Computed values

cubic potassium hexachloroplumbate (space group Fm3̄m) / HSEsol / theoretical min. direct gap: 2.46 eV / theoretical electronic band gap E_g with SOC included: 2.46 eV / crystal density: 3.24 g/cc / formation energy with respect to competing phases: 17 meV per atom
SrZn2P2 (space group P-3m1) / HSE06 / theoretical band gap E_g: 1.47 eV; vs measured: band gap = 1.7 eV (powder, diffuse reflectance)
hexagonal Sc₂Bi (space group P6₃/mmc), NM calculation / r2SCAN / volume per atom: 23.6 Å^3/atom
orthorhombic YPtGa₂ (space group Cmcm), NM calculation / r2SCAN / crystal density: 9.60 g/cc / cohesive energy: 4.89 eV/atom / DOS at the Fermi level: 0.347 per eV per atom
Ba2MgF6 (space group Fm-3m) / r2SCAN / formation energy: -4.01 eV/atom
rhombohedral LuInTe₂ (space group R3̄m) / r2SCAN+rVV10 / volume per atom: 32.4 Å^3/atom
hexagonal NaNb₃Se₆ (space group P6₃22) / r2SCAN+rVV10 / magnetic moment: 0.00 μB per atom
hexagonal LiGdPb₆ (space group P6₃/mmc) / r2SCAN / crystal density: 10.25 g/cc / formation energy with respect to competing phases: 16 meV per atom / cohesive energy: 3.07 eV/atom / DOS at the Fermi level: 0.52 per eV per atom